Computed values

compound; space group; system; functional; volume [Å³/atom]; measured
CaC2-type barium dioxide; -; -; DFT (LDA); 15.7; volume = 16.33 Å³/atom (diffraction)
Au7Ni3; C2/m; -; DFT-PBEsol; 15.0; -
Ta5Ag; No. 12; -; DFT-r2SCAN; 17.9; -
Sc4TeSe5; No. 5; -; DFT-r2SCAN; 25.4; -
YIn2AlP4; No. 139; -; PET-MAD-S 1.6 (machine-learned potential); 20.6; -
Cs5AuO2Se; No. 123; -; DFT-HSE06; 37.9; -
lithium niobite (LiNbO2); -; -3% axial strain in the [1-100] direction; PET-OMAD-S (machine-learned potential); 9.2; unstrained LiNbO2 (P63/mmc): volume = 9.66 Å³/atom (diffraction)
Tl2ZnSnSe4; No. 121; -; MS-PBEl; 28.6; -
ZnHfO3; No. 148; at a pressure of 6 GPa; SevenNet-l3i5 (machine-learned potential); 11.5; -
ZrPdSi; No. 62; biaxial ε∥ = +1.5%, (001) plane; PET-MAD-S 1.6 (machine-learned potential); 16.8; -
V3SbRh12; No. 229; -; DFT-PBEsol; 13.8; -
CaAl2S4 (calcium thioaluminate); No. 97; +0.8% axial strain in the [100] direction; PET-OMAD-S (machine-learned potential); 21.2; -